DFT results

crystal	symmetry	method	remark	result	expt.
CsRbAlGaS4	C2, monoclinic	r2SCAN+SOC	-	hole eff. mass (directional harmonic avg.) 1.958 m0; mixing energy relative to CsRbAl2S4 and CsRbGa2S4 in the C2 structure 1.346 meV/atom	-
Ba2Ga4Te3Se5	Pm, monoclinic	PBEsol	-	hole eff. mass (directional harmonic avg.) 0.718 m0; Hill shear modulus 15.40 GPa; E_VRH 38.94 GPa; maximum phonon frequency at Γ (simulation cell) 264.9 1/cm; mixing energy relative to BaGa2Te4 and BaGa2Se4 in the Cccm structure 10.72 meV/atom; Hill-averaged Poisson ratio 0.265	-
MgSiO3	Ibam	r2SCAN+D3(BJ)	-	hole eff. mass (directional harmonic avg.) 2.147 m0	-
AuCu3O2	P2	LDA+U	-	hole eff. mass (directional harmonic avg.) 0.395 m0	-
CaAgSb	P63mc, hexagonal	r2SCAN	-	hole eff. mass (directional harmonic avg.) 0.198 m0	CaAgSb (Pnma): hole mass 0.5 m_e (polycrystal, 323 K, Seebeck and Hall data)
CsAuZnTeSe	C2/m, monoclinic	r2SCAN	-	hole eff. mass (directional harmonic avg.) 0.720 m0; maximum phonon frequency at Γ (simulation cell) 221.6 1/cm; mixing energy relative to CsAuZnSe2 and CsAuZnTe2 in the Cmme structure 6.743 meV/atom	-
Mg3CdO4	Imm2	optPBE-vdW	-	hole eff. mass (directional harmonic avg.) 2.012 m0	-
LuInGa2N4	P3m1, trigonal	LDA	-	hole eff. mass (directional harmonic avg.) 0.708 m0	-
ScTaO4	Cmmm, orthorhombic	WC	-	hole eff. mass (directional harmonic avg.) 2.097 m0	-
RaSnO3	Pm-3m, cubic	r2SCAN	doubtful: two programs disagree under PBEsol	hole eff. mass (directional harmonic avg.) 1.105 m0	-
Be2Br3I	Cm, monoclinic	LDA	-	hole eff. mass (directional harmonic avg.) 1.851 m0	-
CsCdSb	P63/mmc, hexagonal	MGGAC	-	hole eff. mass (directional harmonic avg.) 0.155 m0	-